Simulation summary

Q: What does WC give for orthorhombic Cu₂HgSiTe₄ (space group No. 42)?
A: The computed bandgap energy is 0.0 eV.

Q: What does HSE06 give for half-Heusler LuNiSb (space group No. 216)?
A: The computed bandgap energy is 0.4 eV.

Task: estimate the optB88-vdW result for rhombohedral W₂S₃Se (space group No. 160).
Answer: computed bandgap energy 0.8 eV

Q: What does PBE+D4 give for β-tridymite SiO2 (space group P63/mmc) (-3% biaxial strain in the (11-20) plane, other dimensions held)?
A: The computed bandgap energy is 5.5 eV.
Experimentally, unstrained SiO2 (phase not stated) has a band gap of 9.0 eV (indirect).

Task: estimate the LDA result for RuCoNi3Al5 (space group Amm2) (+3% uniaxial strain along [010]).
Answer: computed bandgap energy 0.0 eV

Task: estimate the HSE06 result for diamond-cubic silicon (at 1.5 GPa).
Answer: computed bandgap energy 1.1 eV
In experiments on Si (Fd-3m) at ambient pressure, the band gap is 1.1 eV (bulk).

Q: What does PBE give for HfNiSi4 (space group P2/c) (at 3 GPa)?
A: The computed bandgap energy is 0.0 eV.

Task: estimate the HSE06@PBE result for hexagonal WMoS₂Se₂ (space group No. 187) (+1% uniaxial strain along [1-100], other dimensions held).
Answer: computed bandgap energy 0.9 eV
Experiment gives WMoS2Se2 (alloy, P63/mmc) an optical gap of 1.74 eV (nanostructure, UV-Vis absorbance).